Computed values

lautite (CuAsS) (Pnma, no. 62), Br incorporated on the S sublattice (Br<sub>S</sub>), 1 of 8 replaced | HSE12 | D(E) averaged from about 0.4 eV below to about 0.4 eV above E<sub>F</sub> 0.104 states/eV per atom
monoclinic Ca-Mg-Co-Rh compound Ca<sub>2</sub>MgCoRh (C2/c, no. 15) | optB88-vdW | D(E) averaged from about 0.4 eV below to about 0.4 eV above E<sub>F</sub> 0.742 states/eV per atom | spin polarization near the Fermi level -36.18 % | largest single-site spin moment (m<sub>max</sub>) 1.046 Bohr magnetons
rhombohedral Ca-Pd-Ag compound Ca<sub>3</sub>Pd<sub>2</sub>Ag<sub>7</sub> (R-3m, no. 166) | N12 (remark: doubtful: it includes the strain energy of another functional's geometry) | E<sub>f</sub> -0.21 eV atom⁻¹
trigonal Au-Cu-Sn compound AuCu<sub>5</sub>Sn<sub>6</sub> (P-31m, no. 162), (11-20) surface plane, 3.6 Å slab | r²SCAN (remark: doubtful) | D(E) averaged from about 0.2 eV below to about 0.2 eV above E<sub>F</sub> 0.450 states/eV per atom
rhombohedral B<sub>5</sub>P<sub>2</sub>As<sub>2</sub>Sb (R3m, no. 160), Si incorporated on the As sublattice (Si<sub>As</sub>) (site 2 of 2), 1 of 6 replaced | AM05 (remark: doubtful: it includes the strain energy of another functional's geometry) | substitution energy 0.64 eV
NbFeB4 (P6/mmm), neutral Fe vacancy, 24-atom cell | PBEsol | D(E) averaged from about 0.4 eV below to about 0.4 eV above E<sub>F</sub> 0.339 states/eV per atom
monoclinic indium gallium nitride InGaN<sub>2</sub> (Pm, no. 6), Zn incorporated on the In sublattice (Zn<sub>In</sub>) (site 2 of 3), 1 of 6 replaced | vdW-DF3-opt2 | substitution energy 0.99 eV
MgZn2N2 (P-3m1), (11-20) surface, 9.9 Å film | HISS | calculated E<sub>g</sub>^dir 2.120 eV
triclinic Ni-Fe-Co-Pt compound Ni<sub>6</sub>Fe<sub>4</sub>CoPt (P1, no. 1) | EAM (force field) | bulk modulus B 166 GPa
orthorhombic Ta-Nb-W compound Ta<sub>3</sub>NbW<sub>4</sub> (Pmmm, no. 47), neutral Ta vacancy (V<sub>Ta</sub>) (site 2 of 2), simulation box of 32 atoms | HSE06 | D(E) averaged from about 0.4 eV below to about 0.4 eV above E<sub>F</sub> 0.654 states/eV per atom
tetragonal Ru-Rh-Pt compound RuRh<sub>2</sub>Pt (I4/mmm, no. 139) | r²SCAN | E<sub>f</sub> -0.01 eV atom⁻¹
hexagonal Sr<sub>3</sub>NBi (P6<sub>3</sub>/mmc, no. 194) | HISS+SOC | calculated E<sub>g</sub>^dir 0.814 eV; vs measured: Sr3NBi (Pm-3m): band gap 0.89 eV (powder, diffuse reflectance)
monoclinic Ti-Mo-Bi compound Ti<sub>4</sub>MoBi (C2/m, no. 12), (010) surface plane, 3.4 Å slab | r²SCAN | ⟨d<sub>NN</sub>⟩ 2.564 Å | film thickness (nucleus to nucleus) 2.678 Å | shortest interatomic distance 2.487 Å
orthorhombic Fe-Pt-Ni compound Fe<sub>6</sub>PtNi<sub>5</sub> (Cmmm, no. 65), neutral Fe vacancy (V<sub>Fe</sub>) (next to 4 Fe, 7 Ni and 1 Pt), 36 atoms per supercell, pure elements as reference | HSE06 (remark: doubtful: it includes the strain energy of another functional's geometry) | formation energy E<sub>f</sub> 1.37 eV
hexagonal cesium nickel bromide CsNiBr<sub>3</sub> (P6<sub>3</sub>/mmc, no. 194), (11-20) surface plane, 14.8 Å slab | optPBE-vdW | net spin moment 0.40 μB per atom
tetragonal titanium vanadium nitride TiVN (P4/nmm, no. 129), (100) surface plane, 4.5 Å slab | PBEsol+DMFT | calculated energy band gap 0.00 eV
monoclinic thallium copper selenide TlCu<sub>3</sub>Se<sub>2</sub> (C2/m, no. 12), (100) surface plane, 13.8 Å slab | HSE06 | E<sub>vac</sub> − E<sub>CBM</sub> 3.39 eV
rhombohedral iron copper oxide FeCuO<sub>3</sub> (R-3, no. 148), (0001) surface plane, 18.2 Å slab | r2SCAN+rVV10 (remark: not the ground state) | net spin moment 0.60 μB per atom
orthorhombic Nb<sub>6</sub>SeS<sub>3</sub> (Amm2, no. 38) | MS-B86bl (remark: doubtful: it includes the strain energy of another functional's geometry) | E<sub>f</sub> -0.66 eV atom⁻¹
TaRh2 (Cmcm), (010) surface, 11.9 Å film | PBEsol | E<sub>surf</sub> 2.88 J m⁻²
tetragonal lanthanum lead germanide La<sub>2</sub>PbGe<sub>2</sub> (P4/mbm, no. 127) | PET-MAD-S 1.6 (machine-learned potential) | bulk modulus B 55 GPa
GaAl5As4Sb2 (P2), Sn substituting for Al (site 1 of 3), 1 in 10 | PBEsol | substitution energy 1.18 eV
orthorhombic Nb-Ni compound NbNi<sub>3</sub> (Pmmn, no. 59) | LDA (remark: doubtful: it includes the strain energy of another functional's geometry) | E<sub>f</sub> -0.32 eV atom⁻¹; vs measured: formation enthalpy -130 kJ/mol (give or take 0.049, by calorimetry)
orthorhombic zirconium zinc silicide Zr<sub>2</sub>ZnSi (Amm2, no. 38), (010) surface plane, 3.8 Å slab | PBEsol | work function 3.84 eV